Calculated properties

| Compound | Space group | expt. | Functional | Remark | Result |
|---|---|---|---|---|---|
| PbCO3 | Pmmn | PbCO3 (Pnma): volume = 13.54 Å³/atom (diffraction) | HSE06 | - | average volume per atom 13 Å³/atom |
| tetragonal BaCuO2 | P4/nmm | - | PBEsol | doubtful | ΔEf -1.7 eV/atom |